DFT results

tetragonal ScHfZnSn in P4mm, #99
functional: HSE06
theoretical energy band gap: 0.00 eV

HfTiN in P3m1
functional: WC
theoretical energy band gap: 0.00 eV

InAlAsSb in Pmm2, -3.6% biaxial strain in the (100) plane
functional: QSGW
remark: doubtful: the k-mesh, or the interpolation on it, may be too coarse
theoretical energy band gap: 1.12 eV

triclinic SeOF2 in P1, #1
functional: HSE06+D3(BJ)
theoretical energy band gap: 5.79 eV

tetragonal Li3SbSe4 in I-42m, #121
functional: HSE06
theoretical energy band gap: 2.47 eV

tetragonal GaAl2N3 in I4/mmm, #139, -0.8% (001) biaxial strain
functional: HSE06
theoretical energy band gap: 4.00 eV
experimental value: GaAl2N3 (alloy, P63mc): band gap = 4.87 eV (film, optical transmittance and reflectance)

monoclinic BaAgBiS3 in P2_1/m, #11
functional: mTASK
theoretical energy band gap: 2.05 eV

CsRbSbF5 in Amm2, +1.6% biaxial strain in the (100) plane
functional: r²SCAN
theoretical energy band gap: 5.29 eV

ScInGaN3 in P3m1, at 12 GPa
functional: QSGW
theoretical energy band gap: 3.37 eV

Ru2Al7 in P-31m
functional: HSE06
theoretical energy band gap: 0.00 eV

tetragonal Hf2Sn2O in P4/mmm, #123
functional: HSE06
theoretical energy band gap: 0.00 eV

Mg2SiO4 in Cmc21, +1.2% biaxial strain in the (001) plane
functional: HSE06
theoretical energy band gap: 6.52 eV
experimental value: unstrained Mg2SiO4 (forsterite, Pnma): band gap = 8.4 eV (single crystal)

monoclinic ZrTa3Si3GeTe4 in Cm, #8
functional: HSE06+D3(BJ)
theoretical energy band gap: 0.00 eV

trigonal RbMgAsCl6 in P312, #149
functional: evGW0@r²SCAN
theoretical energy band gap: 6.10 eV

chalcopyrite CuInSe2 in I-42d, #122
functional: MS2
theoretical energy band gap: 0.00 eV
experimental value: band gap = 1.04 eV (298 K)

monoclinic Ti3WAl4 in C2/m, #12
functional: HSE06
theoretical energy band gap: 0.00 eV

rhombohedral ZrNb2C2 in R-3m, #166, in the TaNb2C2 lattice
functional: HSE06
theoretical energy band gap: 0.00 eV

orthorhombic SiH3I in Pmn2_1, #31, in the SiH3Br lattice
functional: HSE06+D3
theoretical energy band gap: 4.69 eV

tetragonal LiAgGa2S4 in I-42m, #121
functional: TASK
theoretical energy band gap: 2.70 eV

hexagonal NaBeAs in P-6m2, #187
functional: ωB97X
theoretical energy band gap: 5.33 eV

monoclinic GeSbTe3 in P2_1/m, #11
functional: HSE06
theoretical energy band gap: 0.00 eV

Cd3Zn2S4Te in R3m
functional: EV93
theoretical energy band gap: 0.93 eV

Cu2TlBSe4 in I-4
functional: r²SCAN
theoretical energy band gap: 0.22 eV

hexagonal MgGa5 in P-62m, #189
functional: HISS
theoretical energy band gap: 0.00 eV

MnP-type VS, -0.5% (001) biaxial strain
functional: PBEsol
theoretical energy band gap: 0.00 eV

triclinic Sb2SnSe5 in P1, #1
functional: HSE06+D3(BJ)
theoretical energy band gap: 1.75 eV

rhombohedral Ba2GeI6 in R-3m, #166
functional: optB88-vdW
theoretical energy band gap: 1.60 eV

cubic Mo7Ir in Pm-3, #200
functional: HSE06
theoretical energy band gap: 0.00 eV

Rb2HgF5 in P4/mmm
functional: HSE06
theoretical energy band gap: 0.00 eV

orthorhombic AlSe in Pnnm, #58
functional: GW (G₀W₀@r²SCAN)
theoretical energy band gap: 2.63 eV

trigonal Sc3As2S in P-3m1, #164, +2.4% (0001) biaxial strain
functional: LDA
theoretical energy band gap: 0.00 eV

rhombohedral KNa4Br5 in R-3m, #166, in the KNa4Cl5 lattice
functional: PBEsol
theoretical energy band gap: 4.55 eV